Crystal & Space group & Case & Theory & Theoretical band gap [eV] & expt. \\
\hline
TiC & P63/mmc & - & DFT-HSE06 & 0.00 & - \\
O$_4$Ru & C2/c, No. 15 & - & HSE06+D3 & 3.88 & - \\
Zr2Pt2S6TeSe & P1 & - & HSE06+D3(BJ) & 0.77 & - \\
WMo2Ni & R-3m & - & DFT-HSE06 & 0.00 & - \\
Fe$_2$Ir$_3$ & C2/m, No. 12 & 120° spin spiral & DFT-PBEsol & 0.00 & - \\
Al$_3$BN$_5$Sc & R3m, No. 160 & - & DFT-r2SCAN & 3.23 & - \\
Hf2Ti2In2AlGa & Pmm2 & - & HSE12 & 0.00 & - \\
gamma-CuTi-type AgTi & - & - & DFT-r2SCAN & 0.00 & - \\
ordered Ga$_{0.875}$Al$_{0.125}$Te$_{0.375}$Se$_{0.625}$ & P3m1, No. 156 & under biaxial strain of -1.5% in the (0001) plane & HSE06+D3(BJ) & 1.36 & - \\
CuNbO$_3$ & P2$_1$/c, No. 14 & under biaxial strain of +1.6% in the (100) plane & WC & 0.65 & unstrained CuNbO3 (monoclinic, C2/m): band gap 2.0 eV \\
CF$_4$ & Cmc2$_1$, No. 36 & P = 3 GPa & r2SCAN+rVV10 & 10.64 & - \\
NbCo2NiSi5 & P3m1 & +1% uniaxial strain along [1-100] & DFT-r2SCAN & 0.00 & - \\
LiIO3 & P63 & +1% uniaxial strain along [0001] & HSE06@PBE & 4.64 & unstrained LiIO3 (P63): band gap 4.0 eV (room-temperature experimental gap) \\
Na2Te5 & C2/m & - & DFT-HSE06 & 0.49 & - \\
β-SSn & - & under biaxial strain of +2% in the (010) plane & evGW@r2SCAN & 1.28 & unstrained SSn (orthorhombic, Pnma): band gap 1.11 eV (single crystal, 77 K, indirect, optical absorption) \\
Hf5Os4Co & P4/mmm & +3% biaxial strain in the (001) plane, other dimensions held & DFT-HSE06 & 0.00 & - \\
C15 Fe$_2$La & Fd-3m, No. 227 & - & r2SCAN+rVV10 & 0.00 & - \\
C$_6$H$_{15}$Cl$_3$CuN$_2$O & Pna2$_1$, No. 33 & P = 1.5 GPa & B1WC & 2.68 & - \\
ordered K$_{0.5}$Na$_{0.5}$Zn$_{0.5}$Cd$_{0.5}$Sb$_{0.5}$P$_{0.5}$ & P3m1, No. 156 & - & DFT-HSE06 & 0.92 & - \\
Ag$_2$Sn$_3$Sr & P6/mmm, No. 191 & - & DFT-r2SCAN & 0.00 & - \\
Pb$_6$Se$_8$Si & F-43m, No. 216 & - & DFT-HSE06 & 2.46 & - \\
Mo$_2$O$_7$Y$_2$ pyrochlore & - & P = 15 GPa & DFT-HSE06 & 0.00 & - \\
GaAlBAs3 & Cm & - & evGW@r2SCAN & 1.52 & - \\
ordered Mg$_{0.25}$Hg$_{0.75}$S & R3m, No. 160 & - & PBE0-1/3 & 2.15 & - \\